rhombohedral BaTiO3 (R3m), -1.6% biaxial strain in the (10-10) plane
functional: WC
total energy per atom referenced to zero strain: 4.795 meV/atom
mean in-plane normal stress in the tension-positive convention: -4.601 GPa

BaAgTeF (P4/nmm)
functional: PBEsol
mean atomic volume: 24 Å³ per atom

Sr4Al2TaNbO12 (I4/mmm)
functional: PBE
remark: doubtful
harmonic mean of the directional hole effective masses: 1.381 m_0

TiNbN<sub>2</sub> (C2/m)
functional: r2SCAN
remark: doubtful: it includes the strain energy of another functional's geometry
enthalpy of formation: -1.5 eV per atom

rock-salt HfC (Fm-3m)
functional: MACE-MPA-0 (machine-learned potential)
remark: without LO-TO splitting
highest optical phonon frequency at Γ: 387 cm⁻¹

ZnSc2O4 (Fd-3m)
functional: MACE-MPA-0 (machine-learned potential)
Voigt–Reuss–Hill shear modulus: 70.01 GPa
E<sub>VRH</sub>: 183.0 GPa
single-crystal elastic constant C11: 224.4 GPa
single-crystal elastic constant C12: 124.6 GPa
single-crystal elastic constant C44: 87.82 GPa
Hill-averaged Poisson ratio: 0.307

matlockite (PbFCl) (P4/nmm)
functional: PBEsol
static dielectric constant: 39

SiO2 (P6222)
functional: PET-MAD-S 1.6+D3(BJ) (machine-learned potential)
structural energy difference relative to the P1 form: -52.34 meV/atom

YSc<sub>2</sub>N<sub>3</sub> (P2<sub>1</sub>/m)
functional: SevenNet-l3i5 (machine-learned potential)
mean atomic volume: 13 Å³ per atom

FePt<sub>5</sub> (P-3m1)
functional: SevenNet-l3i5 (machine-learned potential)
lowest q = 0 optical phonon frequency ν<sub>opt</sub> (minus sign if imaginary): 32.97 cm⁻¹

La<sub>4</sub>BiSb<sub>3</sub> (Pm-3m), [001] axis strained uniaxially by -1.5%
functional: PBE+D3(BJ)
mean atomic volume: 34 Å³ per atom

antifluorite Mg<sub>2</sub>Sn, P = 1.5 GPa
functional: r2SCAN
mean atomic volume: 25 Å³ per atom
observed: Mg2Sn (Fm-3m) at ambient pressure: volume = 25.80 Å³/atom (diffraction)

TiSi<sub>2</sub>O<sub>6</sub> (C222), [010] axis strained uniaxially by -2.4%
functional: PET-OMat-S (machine-learned potential)
mean atomic volume: 16 Å³ per atom

CdZnCl<sub>2</sub>Br<sub>2</sub> (Cm), (100) plane strained biaxially by +1%
functional: HSE06@PBE
calculated VBM–CBM gap: 4.2 eV

CuPt-ordered AlGaAs<sub>2</sub> (R3m)
functional: PBE
enthalpy of formation: -0.4 eV per atom

ZnSe (P4/nmm), (001) plane strained biaxially by +1.5%
functional: PBEsol+D3(BJ)-ATM
remark: without LO-TO splitting
highest optical phonon frequency at Γ: 237 cm⁻¹
observed: unstrained ZnSe (zinc blende, F-43m): highest zone-centre phonon = 205 cm⁻¹ (powder, 300 K, Raman scattering)